First-principles data

| formula | symmetry | theory | cell volume per atom [Å³/atom] | experimental value |
|---|---|---|---|---|
| rhombohedral hafnia (HfO$_{2}$) | No. 148 | r2SCAN meta-GGA | 20.6 | HfO2 (P21/c): volume 11.53 Å³/atom (diffraction) |
| BaCdSb | C2/m | r2SCAN meta-GGA | 36.1 | - |
| orthorhombic CsFeScTe$_{3}$ (cesium iron scandium telluride) | No. 63 | r2SCAN+rVV10 | 33.0 | - |
| tetragonal magnesium boron nitride (Mg$_{3}$BN$_{3}$) | No. 123 | r2SCANh | 10.6 | Mg3BN3 (P63/mmc): volume 12.46 Å³/atom (diffraction) |
| CdZrF6 | Fm-3m | r2SCAN+U | 18.9 | - |
| Sr3Cr2O8 | R-3m | r2SCAN meta-GGA | 13.8 | volume 13.89 Å³/atom (diffraction) |
| CsLi4F5 | C2/m | DFT (PBE) | 13.7 | - |
| tetragonal HfNi$_{4}$P$_{2}$ (hafnium nickel phosphide) | No. 136 | r2SCAN meta-GGA | 11.9 | - |